Hf2S3Te (P3m1), on the lattice of Pt2S3Te
functional: rVV10
bulk modulus: 106 GPa

CaCdSn (P63/mmc)
functional: r²SCAN
bulk modulus: 37 GPa

Sr4Ga3Ge (Pmm2)
functional: SevenNet-0 (machine-learned potential)
bulk modulus: 28 GPa

Ba4Mg3Zn (P4/mmm)
functional: r²SCAN
bulk modulus: 18 GPa

Ca-Zn compound CaZn (Pm-3m)
functional: r²SCAN
bulk modulus: 37 GPa

barium lead tin oxide BaPbSn2O6 (P4/mmm)
functional: MACE-MPA-0 (machine-learned potential)
bulk modulus: 137 GPa

niobium disulphide (NbS2) (Pa-3)
functional: r2SCAN+D3(BJ)
bulk modulus: 130 GPa
experimental value: NbS2 (3-layer polytype, R3m): bulk modulus 57 GPa (powder X-ray diffraction in a diamond anvil cell to 14 GPa)

GaAlTe2 (P-6m2)
functional: HSE06+D3
bulk modulus: 20 GPa

MgHgGe2P4 (I-4)
functional: PET-OMAD-S (machine-learned potential)
bulk modulus: 71 GPa

La-Ag-Pb compound LaAgPb (P63mc)
functional: r²SCAN
bulk modulus: 63 GPa

Cu-Sn compound CuSn2 (Fm-3m)
functional: HSE12s
bulk modulus: 65 GPa

Ta-Fe compound TaFe3 (Fm-3m)
functional: PET-OMat-S (machine-learned potential)
bulk modulus: 176 GPa

NbMoAl6 (P4/mmm)
functional: MACE-MPA-0 (machine-learned potential)
bulk modulus: 158 GPa

francium palladium fluoride Fr2PdF5 (P4/mmm)
functional: PET-MAD-S 1.6 (machine-learned potential)
bulk modulus: 31 GPa

Y-Ni-Zn compound Y2NiZn (P4/mmm)
functional: WC
bulk modulus: 80 GPa

Ni-Au-In compound Ni2AuIn4 (R-3m)
functional: SevenNet-l3i5 (machine-learned potential)
bulk modulus: 78 GPa

ordered WS0.5Se0.5Te (P3m1)
functional: r2SCAN+D3(BJ)
bulk modulus: 49 GPa

Fe2Co9Cu (P4/mmm)
functional: PET-OMat-S (machine-learned potential)
bulk modulus: 184 GPa

Ag-Ni compound Ag7Ni2 (Fmmm)
functional: EAM (force field)
bulk modulus: 115 GPa

Nb-Mo compound NbMo (Imm2)
functional: PET-OMAD-S (machine-learned potential)
bulk modulus: 201 GPa

ThTeF2 (Pmmn)
functional: GGA-PBEsol
bulk modulus: 101 GPa

BiAsTe3 (C2/m)
functional: PET-OMAD-S+D3(BJ) (machine-learned potential)
bulk modulus: 48 GPa

cubic CaNbO3
functional: GGA-PBEsol
bulk modulus: 192 GPa

ordered CaAlSi0.5Ge0.5O4F (C2)
functional: r²SCAN
bulk modulus: 132 GPa

calcium bismuth oxide Ca7Bi3O2 (I4/mmm), in the unit cell of Sr7Bi3O2
functional: MACE-MPA-0 (machine-learned potential)
bulk modulus: 22 GPa

Ta-W-Nb compound TaW5Nb (Fmm2)
functional: GGA-PBEsol
bulk modulus: 284 GPa

Au-Ni-In-Sn compound AuNi2InSn4 (P-3m1)
functional: MACE-MPA-0 (machine-learned potential)
bulk modulus: 75 GPa

MgZnGe (P63/mmc)
functional: r²SCAN
bulk modulus: 62 GPa

SrCaLa2CoTe2O12 (R3)
functional: MACE-MPA-0 (machine-learned potential)
bulk modulus: 109 GPa

niobium manganese carbide NbMnC (P-62m)
functional: PET-OMat-S (machine-learned potential)
bulk modulus: 292 GPa

Ba3CaGe2O8 (P-3m1)
functional: MACE-MPA-0 (machine-learned potential)
bulk modulus: 71 GPa

HfSe2 (Pca21)
functional: GGA-PBEsol
bulk modulus: 84 GPa